Simulation summary

At the DFT-PBEsol level, neutral interstitial H in cubic MnRu2As in Fm-3m, cubic (calculated in a cell of 32 atoms) shows a density of states within about 0.4 eV of the Fermi level of 0.611 states/eV per atom, a spin polarisation near the Fermi level of 64.23 %, a net spin moment of the cell of 32.21 μB and a largest spin moment on one atom of 3.384 μB. According to DFT-r2SCAN, the (10-10) facet of hexagonal Sc3Pt2Ga3 in P-62m, hexagonal (18.3 Å thick) has a work function of 3.68 eV. At the DFT-PBEsol level, hexagonal YCuZn in P-62m, hexagonal shows a lowest optical phonon at the zone centre (negative if imaginary) of 93.78 cm⁻¹. At the DFT-PBEsol level, rhombohedral Ta3Nb4Co6 in R-3m, rhombohedral shows a formation energy of -0.26 eV/atom. At the MACE-MPA-0 (machine-learned potential) level, a neutral Zr interstitial in Zr3NO in R-3 (30-atom cell, from the pure elements) shows a formation energy of 4.69 eV. According to rVV10, a freestanding sheet of monoclinic ordered HfS1.5Se0.5 in Pm, monoclinic (layer count 2) (remark: doubtful) has an electron effective mass of 0.44 m_e. According to DFT-r2SCAN, the (100) facet of tetragonal plutonium oxyfluoride (PuOF) in P4/nmm, tetragonal (7.8 Å thick) has an electron affinity of 1.80 eV. According to DFT-HSE06, rhombohedral IrPt3Sb8 in R-3, rhombohedral (remark: doubtful) has a density of states within about 0.4 eV of the Fermi level of 0.347 states/eV per atom. At the DFT-r2SCAN level, a neutral vacancy on the Si sublattice (site 4 of 6) in monoclinic ordered Sn0.3Ge0.1Si0.6 in Cm, monoclinic (calculated in a cell of 30 atoms) shows a calculated gap between filled and empty levels of 0.000 eV. At the DFT (LDA) level, the (010) facet of orthorhombic NiSbAs in Pmn21, orthorhombic (9.8 Å thick) shows a surface energy of 1.31 J/m2. At the DFT-PBEsol level, Zn substituting for Fe (next to 4 B, 6 Co, 4 Fe and 1 Ni) in Fe3Co4NiB4 in Amm2 (1 in 9) shows a density of states within about 0.4 eV of the Fermi level of 0.937 states/eV per atom, a spin polarisation near the Fermi level of -33.49 %, a net spin moment of the cell of 23.43 μB and a largest spin moment on one atom of 1.924 μB. According to DFT-HSE06, the (10-10) facet of hexagonal BaRh2Sn in P63/mmc, hexagonal (3.9 Å thick) (remark: doubtful: it includes the strain energy of another functional's geometry) has a surface energy of 1.19 J/m2. According to SOGGA, Ba2Sr3SnS6 in C2 has a volume of 27.7 Å³/atom. At the WC level, the (010) facet of orthorhombic RbBeCl3 in Cmc21, orthorhombic (6.9 Å thick) shows an ionization potential of 6.63 eV. According to DFT-PBEsol, In substituting for Sn in Mn4SnSb3 in P-6m2 (1 in 4) has a lattice constant a of 4.000 Å, a lattice constant c of 10.82 Å, a mean distance from the doped site to its 6 nearest neighbours of 2.708 Å and a change in volume per atom of 0.006 %. According to SCAN+rVV10, trigonal Hf2CoCuGe2 in P3m1, trigonal (remark: doubtful: it includes the strain energy of another functional's geometry) has a formation energy of -0.67 eV/atom. According to DFT-PBEsol, Cu at the Fe position (next to 1 Fe, 7 Ru and 6 V) in rhombohedral V2Ru3Fe3 in R3m, rhombohedral (sublattice concentration 1/12) has a lattice constant a of 4.133 Å, a lattice constant c of 20.27 Å, a mean distance from the doped site to its 14 nearest neighbours of 2.712 Å and a change in volume per atom of -0.225 %. At the DFT-PBEsol level, tetragonal NaLiTi2Ir2Sn2 in P-4m2, tetragonal shows an onset of strong absorption (10 per μm) of 1.518 eV, a reflectance at 589 nm of 61.78 %, a refractive index at 589 nm of 4.933, an extinction coefficient at 589 nm of 4.052, a refractive index at 193 nm of 1.659 and an extinction coefficient at 193 nm of 2.287. At the DFT-PBEsol level, the (100) facet of tetragonal SrMgPd2Ga in I-4m2, tetragonal (8.4 Å thick) (remark: doubtful) shows a density of states within about 0.2 eV of the Fermi level of 0.513 states/eV per atom. At the DFT-HSE06 level, tetragonal ScZn2Ga2 in I4/mmm, tetragonal shows a calculated band gap of 0.00 eV. According to DFT-r2SCAN, rhombohedral PtNi2Si3 in R3m, rhombohedral has a volume of 13.6 Å³/atom. At the DFT-r2SCAN level, W substituting for Ta in Ba3Ta2O8 in R-3m (1 in 4) (remark: doubtful) shows a largest spin moment on one atom of 0.414 μB. At the DFT-HSE06 level, Lu at the Y position in tetragonal Y2Pt2Bi in P4/mbm, tetragonal (sublattice concentration 1/12) (remark: doubtful) shows a density of states within about 0.4 eV of the Fermi level of 0.316 states/eV per atom. At the DFT-PBEsol level, the (100) facet of monoclinic V10Mn in C2/m, monoclinic (13.7 Å thick) shows a work function of 3.92 eV. At the DFT-r2SCAN level, Hf at the Ti position in tetragonal Ti2GeO6 in P42/mnm, tetragonal (sublattice concentration 1/8) shows a substitution energy of -0.95 eV. According to DFT-PBEsol, Mo at the Fe position in orthorhombic FeCuGe4 in Fmmm, orthorhombic (sublattice concentration 1/4) has a density of states within about 0.4 eV of the Fermi level of 0.452 states/eV per atom. At the HSE06+D3(BJ) level, TaNbMoWSe8 in Pm shows a calculated band gap of 0.00 eV. According to r2SCAN+SOC, orthorhombic CaPdBi in Pnma, orthorhombic has a density of states within about 0.4 eV of the Fermi level of 0.443 states/eV per atom. At the DFT-HSE06 level, In at the Ga position in orthorhombic copper gallium oxide (CuGaO2) in Pna21, orthorhombic (x_In = 25%) shows a calculated widest gap near the Fermi level of 1.239 eV and a calculated gap between filled and empty levels of 1.239 eV. Experimentally, CuGaO2 (Pna21) has an optical gap of 1.47 eV (at an unstated temperature, by diffuse reflectance, on a powder). At the r2SCAN0 level, a neutral Ni interstitial in Ba4NiO6 in R-3c (44-atom cell) shows a net spin moment of the cell of 4 μB and a largest spin moment on one atom of 1.630 μB. According to MACE-MPA-0 (machine-learned potential), the (10-10) facet of trigonal NiAl5 in P-3m1, trigonal (4.9 Å thick) has a surface energy of 1.01 J/m2. At the DFT-HSE06 level, Te at the Ga position in rhombohedral lanthanum gallate in R-3c, rhombohedral (sublattice concentration 1/6) shows a lattice constant a of 5.533 Å, a lattice constant c of 14.16 Å, a mean distance from the doped site to its 6 nearest neighbours of 2.285 Å and a change in volume per atom of 6.025 %.